First-principles data

When PdZrTe4 (space group P-3m1) is calculated with rev-vdW-DF2, the ρ_0 × λ (∥ c) is 58.50 10⁻¹⁶ Ω m².
When zinc monoxide (space group F-43m) (+1% biaxial strain in the (111) plane) is calculated with PBE, the mean atomic volume is 12 A^3/atom. In experiments on unstrained ZnO (P63mc), the volume is 11.90 Å³/atom (298 K, diffraction).
When CdZnS2 (space group P3m1) (-1.2% uniaxial strain along [1-100]) is calculated with PBEsol, the calculated smallest direct gap is 1.280 eV.
We ran PET-OMat-S+D3(BJ) (machine-learned potential) on potassium acid fluoride (space group I4/mcm) (+1.5% uniaxial strain along [100]) and found that its mean atomic volume is 14 A^3/atom. As measured, unstrained KHF2 (I4/mcm) has a volume of 13.68 Å³/atom (diffraction).
When LaLuTa2O8 (space group C2) (-3.6% biaxial strain in the (100) plane, other dimensions held) is calculated with PBE, the calculated smallest direct gap is 4.045 eV.
We ran HSE06 on Al4CdZnO8 (space group F-43m) and found that its calculated VBM–CBM gap is 5.0 eV.
We ran PBE+U on Co2CaK2F8 (space group R-3m) and found that its max. atomic spin moment m_s is 2.750 μB.
We ran MACE-MPA-0+D3(BJ) (machine-learned potential) on Al2SeS (space group R3m) and found that its mean atomic volume is 24 A^3/atom.
When AlGa3In2P6 (space group P3m1) is calculated with PBEsol, the mean atomic volume is 22 A^3/atom.
We ran LDA on Mo2WNbS8 (space group Pmm2) and found that its D(E) averaged from about 0.4 eV below to about 0.4 eV above E_F is 0.293 states/eV per atom.
When In2NP (space group P-4m2) is calculated with PET-OMAD-S (machine-learned potential), the incompressibility is 91 GPa.
When K2IBr (space group P4/mmm) is calculated with RPBE, the reciprocal of the direction-averaged inverse hole effective mass is 1.523 mₑ.
When MgPbO2 (space group P4/nmm) (+1.6% uniaxial strain along [001]) is calculated with LAK, the mean atomic volume is 19 A^3/atom.
We ran PBEsol on Zn2Cd2S3Se (space group P3m1) (+1.5% uniaxial strain along [0001]) and found that its cell length a is 3.974 Å, its unit-cell parameter c is 13.37 Å, its mass per unit volume is 4.820 g cm⁻³, its mean nearest-neighbour distance is 2.423 Å, its min. Se–1NN distance is 2.446 Å and its longest Se–neighbour distance in the first coordination sphere is 2.458 Å.
We ran rev-vdW-DF2 on SnHfS4 (space group P-3m1) and found that its formation energy is -1.1 eV atom⁻¹.
When a free-standing 2D crystal of platinum(IV) selenide (on the lattice of HfSe2) is calculated with PBEsol, the average electron effective mass is 0.27 mₑ.
We ran PBE on germanium carbide (space group R-3m) (on the lattice of SiC) and found that its C44 is 92.46 GPa.
When Al2Zr4CN (space group P312) is calculated with PBEsol, the formation energy is -1.0 eV atom⁻¹.
When Cd4S3Se (space group P3m1) is calculated with HSE06@PBE, the calculated VBM–CBM gap is 1.5 eV.
When TiLaO2Te (space group P4/mmm) is calculated with PBE, the mass per unit volume is 6.081 g cm⁻³, the mean nearest-neighbour distance is 2.389 Å, the cell length a is 4.191 Å, the unit-cell parameter c is 5.384 Å and the average Te-site bond length (2 nearest neighbors) is 2.692 Å.
When NiAs-type PbPt is calculated with PBE, the mean atomic volume is 23 A^3/atom. Measurements on it find a volume of 21.49 Å³/atom (diffraction).
We ran PBEsol on Hf2SrPbO6 (space group Pmm2) (remark: doubtful) and found that its average electron effective mass is 1.06 mₑ.
We ran r²SCAN on IrPd5GeSi2 (space group Amm2) (+3% biaxial strain in the (010) plane, other dimensions held) and found that its mean nearest-neighbour distance is 2.444 Å, its min. Si–1NN distance is 2.329 Å and its longest Si–neighbour distance in the first coordination sphere is 3.160 Å.
We ran AM05 on In3Na (space group Pm-3m) and found that its formation energy is -0.1 eV atom⁻¹.